Calculated properties

When Mg<sub>2</sub>CdWTe<sub>6</sub> (space group #59) is calculated with PBE (remark: doubtful: it includes the strain energy of another functional's geometry), the formation energy is -0.09 eV per atom. We ran MACE-MPA-0 (machine-learned potential) on CdMn<sub>2</sub>ZnTe<sub>4</sub> (space group #6) and found that its formation energy is -0.31 eV per atom. We ran SevenNet-l3i5 (machine-learned potential) on Fe<sub>2</sub>Ni (space group #65) and found that its formation energy is -0.05 eV per atom. When ordered InSe<sub>0.5</sub>S<sub>0.5</sub> (space group #31) is calculated with PBE, the formation energy is -0.49 eV per atom. We ran PBEsol on CdPbTe<sub>2</sub> (space group #115) and found that its formation energy is -0.19 eV per atom. When NiGe (space group #59) is calculated with PET-OMat-S (machine-learned potential), the formation energy is -0.21 eV per atom. When InAlN2 (space group R3m) is calculated with RPBE, the formation energy is -0.52 eV per atom. When Ta<sub>6</sub>V<sub>3</sub>Fe<sub>3</sub>C<sub>2</sub> (space group #44) is calculated with PBE, the formation energy is -0.33 eV per atom. We ran PBEsol on KRbBi2F8 (space group P2/m) and found that its formation energy is -2.58 eV per atom. Measurements on SbF3 (orthorhombic, Ama2) find a formation enthalpy of -915.5 kJ/mol, or -2.372 eV/atom (298 K). We ran PBEsol on SbF<sub>3</sub> (space group #225) and found that its formation energy is -1.97 eV per atom. When ordered Cs<sub>0.2</sub>K<sub>0.8</sub> (space group #12) is calculated with PET-OMAD-S (machine-learned potential), the formation energy is 0.00 eV per atom. When CaOsO<sub>2</sub>S (space group #123) is calculated with SevenNet-0 (machine-learned potential), the formation energy is -1.35 eV per atom. When Mn<sub>5</sub>Se<sub>8</sub> (space group #12) is calculated with PBEsol, the formation energy is -0.42 eV per atom. When Ni<sub>5</sub>CuSe<sub>6</sub> (space group #148) is calculated with PBE, the formation energy is -0.22 eV per atom. We ran WC on Ag4In7Sb (space group R3m) (remark: doubtful: it includes the strain energy of another functional's geometry) and found that its formation energy is -0.01 eV per atom. We ran LDA on Ti<sub>4</sub>WC<sub>2</sub>N<sub>3</sub> (space group #160) and found that its formation energy is -1.61 eV per atom. We ran LAK on LaOs4Bi12 (space group Im-3) (remark: doubtful: it includes the strain energy of another functional's geometry) and found that its formation energy is 0.24 eV per atom. When Ti<sub>5</sub>ZrN<sub>6</sub> (space group #164) is calculated with PET-OMat-S (machine-learned potential), the formation energy is -1.76 eV per atom. We ran PBE on ordered TaSi<sub>0.5</sub>Ge<sub>0.5</sub> (space group #71) and found that its formation energy is -0.13 eV per atom. When KZnSb (space group #186) is calculated with PET-OMat-S (machine-learned potential), the formation energy is -0.31 eV per atom. When Ca<sub>6</sub>Bi<sub>3</sub>Br<sub>2</sub>Cl (space group #157) is calculated with PBE+D3(BJ), the formation energy is -1.35 eV per atom. When CdTiO<sub>2</sub>Cl<sub>2</sub> (space group #25) is calculated with PBE+D3(BJ), the formation energy is -1.90 eV per atom. We ran r2SCAN+D3(BJ) on Y2Si2O7 (space group P21/m) and found that its formation energy is -3.54 eV per atom. We ran PBEsol on PtCu (space group #221) (remark: doubtful: it includes the strain energy of another functional's geometry) and found that its formation energy is -0.07 eV per atom. We ran rev-vdW-DF2 on CoPdGeSi (space group #6) (remark: doubtful: it includes the strain energy of another functional's geometry) and found that its formation energy is -0.42 eV per atom. We ran r²SCAN on TiNbN<sub>2</sub> (space group #141) and found that its formation energy is -1.57 eV per atom. We ran PBE on B2 CoFe (space group #221) and found that its formation energy is -0.07 eV per atom. When Mg<sub>2</sub>Cd<sub>3</sub>STe<sub>4</sub> (space group #8) is calculated with PET-MAD-S 1.6 (machine-learned potential), the formation energy is -0.85 eV per atom. When Mg<sub>2</sub>CdZnO<sub>4</sub> (space group #6) is calculated with r²SCAN, the formation energy is -2.11 eV per atom. In experiments on PtAs2 (Pa-3), the formation enthalpy is -176 kJ/mol, or -0.607 eV per atom (give or take 0.051, at 298 K, from decomposition pressures by torsion effusion). When PtAs2 (space group Pa-3) is calculated with PBE (remark: doubtful: it includes the strain energy of another functional's geometry), the formation energy is -0.48 eV per atom. When In<sub>5</sub>GaAl<sub>2</sub>As<sub>6</sub>Sb<sub>2</sub> (space group #6) is calculated with PBEsol, the formation energy is -0.18 eV per atom. We ran r²SCAN on ordered Ge<sub>0.5</sub>Si<sub>0.5</sub>O<sub>2</sub> (space group #109) (remark: doubtful: it includes the strain energy of another functional's geometry) and found that its formation energy is -2.29 eV per atom.